First-principles data

| compound | symmetry | system | theory | remark | result | measured |
|---|---|---|---|---|---|---|
| tetragonal Cu$_{4}$Al | I4/m | - | DFT-r2SCAN | - | net magnetic moment 0.00 μB per atom | - |
| BiCdO2Br | Amm2 | - | r²SCAN+D4 | - | formation energy -1.29 eV per atom | - |
| tetragonal SrPd$_{2}$As$_{2}$ | I4/mmm | (105)-oriented surface | DFT-r2SCAN | - | surface energy 0.72 J/m² | - |
| monoclinic TlRh$_{2}$O$_{4}$ | P2$_{1}$/m | (001)-oriented surface | DFT-r2SCAN | - | surface energy 0.19 J/m² | - |
| cubic Sb(SO$_{4}$)F$_{3}$ | P2$_{1}$3 | - | r²SCAN+rVV10 | - | net magnetic moment 0.00 μB per atom | - |
| hexagonal Ba$_{2}$AgAsSe | P6$_{3}$/mmc | - | r²SCAN+rVV10 | - | density 5.80 g/cm³; energy above competing phases 3 meV/atom; cohesive energy 4.20 eV/atom | - |
| tetragonal Nb$_{5}$Tl$_{2}$Te$_{2}$ | P4/mmm | - | r²SCAN+rVV10 | - | volume 22.7 Å³ per atom | - |
| tetragonal AlTi$_{35}$N$_{40}$ | P4mm | - | DFT-r2SCAN | - | volume 10.1 Å³ per atom | - |
| Sr3Ca9N8 | R-3 | - | r²SCAN+U | - | density 3.12 g/cm³; energy above competing phases 16 meV/atom | - |
| tetragonal Pb$_{8}$Mo$_{7}$O$_{28}$(AsO$_{4}$) | P$\bar{4}$ | - | DFT-r2SCAN | - | formation energy -1.87 eV per atom | - |
| rhombohedral Mg$_{2}$VB$_{5}$ | R$\bar{3}$m | (0001)-oriented surface | DFT-r2SCAN | - | work function 4.39 eV | - |
| cubic CaBe$_{31}$Te$_{32}$ | P$\bar{4}$3m | - | DFT-r2SCAN | - | density 4.91 g/cm³; energy above competing phases 36 meV/atom; cohesive energy 3.48 eV/atom | - |
| monoclinic BaMo$_{3}$(OH)S$_{3}$ | P2$_{1}$/m | - | r²SCAN, with faces that a learned potential relaxed and DFT didn't | - | formation energy of a 5 nm particle, from slabs that a learned potential relaxed and DFT didn't -1.189 eV per atom | - |
| tetragonal Nb$_{3}$S$_{5}$ | P4$_{2}$/n | (001)-oriented surface | DFT-r2SCAN | - | surface energy 0.40 J/m² | - |
| cubic RhPd$_{3}$Si$_{2}$ | Pn$\bar{3}$m | face: (1 1 1) | DFT-r2SCAN | - | surface energy of the lowest termination of (111) 1.24 J/m²; work function of the lowest termination of (111) 4.59 eV | - |
| ZnNiIn4Al4F30 | P-1 | - | r²SCAN+rVV10 | - | shear modulus 40 GPa; Young's modulus 91 GPa | - |
| Al2Si2Se7 | C2 | - | DFT-r2SCAN | - | formation energy -0.71 eV per atom | - |
| rhombohedral CsPaP$_{2}$ | R$\bar{3}$m | - | r²SCAN+rVV10 | - | formation energy -1.03 eV per atom | - |
| cubic Ca$_{4}$IrIn | F$\bar{4}$3m | - | DFT-r2SCAN | - | density 4.45 g/cm³; cohesive energy 3.36 eV/atom; states at Fermi level 0.56 per eV per atom | - |
| Na3ScCl6 | R-3 | - | r²SCAN+rVV10 | - | formation energy -2.28 eV per atom | - |
| KBa7Ni9Ru3Zn4GeAs15 | Pmm2 | - | DFT-r2SCAN | - | largest atomic moment 0.28 μB; magnetisation 0.01 T; size of the spin polarisation at Fermi level 3 %; lead of parallel spins over the best other order 6 meV per magnetic atom | - |
| monoclinic TiGe$_{3}$O$_{8}$ | C2/m | - | an optimally tuned hybrid (PBE-based) | - | tuned share of exact exchange at short range 26.0 %; spread of the Wannier function that it's tuned on 0.82 Å² | - |
| monoclinic K$_{2}$Cr$_{3}$S$_{6}$ | C2/m | - | DFT-r2SCAN | - | formation energy -1.16 eV per atom | - |
| Pr2Ru3Ge5 | P4/mnc | - | DFT-PBEsol | 4f moments left out | net magnetic moment 0.00 μB per atom | - |
| hexagonal WSeS | P6$_{3}$mc | - | HSE06+D3 | - | formation energy -0.77 eV per atom | - |
| rhombohedral Rh$_{3}$Te$_{8}$ | R$\bar{3}$ | (11$\bar{2}$0)-oriented surface | r²SCAN+rVV10 | - | surface energy 0.80 J/m² | - |
| tetragonal LiAgCu$_{2}$I$_{4}$ | I$\bar{4}$2m | - | DFT-r2SCAN | - | net magnetic moment 0.00 μB per atom | - |
| orthorhombic Na$_{2}$Ba$_{2}$YB$_{3}$N$_{6}$ | Fmmm | (001)-oriented surface | DFT-r2SCAN | - | ionization potential 2.41 eV | - |
| chalcopyrite InAlAs2 | I-42d | interstitial H | r²SCAN, against HSE06's band edges | - | defect's donor level, below the conduction-band bottom 0.58 eV; defect's acceptor level, above the valence-band top 0.98 eV; defect's deepest level, from the nearer band edge 0.58 eV; formation energy of interstitial H⁺ at the valence-band top 1.06 eV | - |
| Pd2SnGe | P21/m | - | DFT-r2SCAN | - | shear modulus 40 GPa; Young's modulus 107 GPa | - |
| cubic InBr | Fm$\bar{3}$m | - | DFT-HSE06 | - | computed band gap 1.95 eV | InBr (Cmcm): band gap = 2.13 eV (single crystal, 2 K, wavelength-modulated absorption) |
| monoclinic Sc$_{4}$Hf$_{4}$SnC$_{6}$ | P2/m | - | DFT-PBEsol | - | volume 15.5 Å³ per atom | - |